r2SCAN run on Sr2HfAlO6 (Fm-3m), neutral Al vacancy, 40-atom cell, from the pure elements finished: ΔEf = 14.75 eV
r2SCAN run on monoclinic IrCo2Cu2Al5(010) slab (C2/m, #12), film thickness 4.0 Å finished: DOS near EF (about ±0.2 eV) = 0.540 states/eV per atom
AM05 run on monoclinic UPb2TeO8 (P21/c, #14), neutral point defect V_O (site 1 of 4), 24-atom supercell finished: theoretical largest spacing between adjacent energy levels near the Fermi level = 1.201 eV, theoretical energy gap between occupied and unoccupied states = 1.201 eV
HSE06 run on hexagonal HfPdSi(10-10) slab (P-62m, #189), film thickness 18.9 Å finished: WF = 4.21 eV
PBEsol run on Fe4Rh5Zn (P4/mmm) finished: mean atomic volume = 13.1 Å3/atom
PBEsol run on orthorhombic ordered Cd0.5Zn0.5Se (Pmn21, #31) finished: theoretical energy band gap = 0.75 eV [experiment: Cd0.5Zn0.5Se (alloy, F-43m): band gap 2.1 eV (experimental value quoted from Adachi's 2009 compilation)]
r2SCAN run on tetragonal AgSn4Se5 (I4/m, #87) finished: mean atomic volume = 25.6 Å3/atom
r2SCAN run on monoclinic Y2CrMnO6(010) slab (P21/c, #14), film thickness 11.3 Å (remark: not the ground state) finished: theoretical energy band gap = 0.74 eV
rVV10 run on MgAu2F8 (C2/m), S substituting for F (site 1 of 3), 1 in 24 finished: net magnetic moment of the simulation cell (spin only) = 1 μB, max. atomic spin moment ms = 0.602 μB
PBEsol run on triclinic Sn6TeSe3S4 (P1, #1) finished: mean Se–neighbor distance (5 nearest neighbors) = 2.938 angstrom
r2SCAN run on triclinic In3GaAl2As2Sb4 (P1, #1) finished: ρ = 5.130 g/cm³, mean nearest-neighbour (NN) spacing = 2.577 angstrom, cell length a = 7.573 angstrom, b-axis length = 7.588 angstrom, unit cell dimension c = 7.602 angstrom, mean Ga–neighbor distance (4 nearest neighbors) = 2.621 angstrom
HSE06 run on BaSrTaNbO6 (F-43m) finished: DOS near EF (about ±0.4 eV) = 0.226 states/eV per atom
rev-vdW-DF2 run on rhombohedral VNi2Si3 (R3m, #160) finished: DOS near EF (about ±0.4 eV) = 0.529 states/eV per atom
LDA run on orthorhombic InGa3P3Sb (Pmm2, #25), neutral point defect Ga_i, 32-atom supercell finished: theoretical energy gap between occupied and unoccupied states = 0.000 eV
r2SCAN run on zinc-blende indium mononitride, point defect Zr_In, 6.25% Zr substitution finished: cell length a = 5.007 angstrom, ⟨d⟩ from the doped site to its 4 NNs = 2.086 angstrom, atomic volume change ΔΩ/Ω0 = 0.457 %
r2SCAN run on orthorhombic Sc5ZrRu6 (Immm, #71) finished: formation energy per atom = -0.63 eV/atom
r2SCAN run on trigonal Hf3RhCu2Al3 (P31m, #157), point defect Ag_Rh, substituted fraction x = 1/6 finished: substitution energy = 2.15 eV
HSE06 run on monoclinic Cu2HgSnSe2Te2 (C2, #5), point defect Br_Se, substituted fraction x = 1/8 (remark: doubtful: it includes the strain energy of another functional's geometry) finished: substitution energy = 0.52 eV
PET-OMat-S (machine-learned potential) run on tetragonal Sr2IrCoSi2 (P-4m2, #115), point defect Pt_Ir, substituted fraction x = 1/4 finished: substitution energy = -0.08 eV
v2-sregTM run on NaBa3Ta2O9 (P-3m1), neutral Ta vacancy, 45-atom cell finished: DOS near EF (about ±0.4 eV) = 0.674 states/eV per atom
LDA run on germanium(II) telluride (GeTe), neutral point defect V_Te in a sheet, 36-atom simulation cell, Ge-rich chemical potentials (remark: doubtful: it includes the strain energy of another functional's geometry) finished: ΔEf = 1.95 eV
B3PW91 run on BiSbS3 (C2/m) finished: theoretical energy band gap = 1.50 eV
r2SCAN run on orthorhombic Sr2Ir5Ge4 (Fmmm, #69) finished: cell length a = 5.741 angstrom, b-axis length = 10.06 angstrom, unit cell dimension c = 14.51 angstrom
LDA run on beta-cristobalite silicon(IV) oxide (I-42d, #122), neutral point defect V_Si, 24-atom simulation cell, O-rich chemical potentials finished: ΔEf = 7.95 eV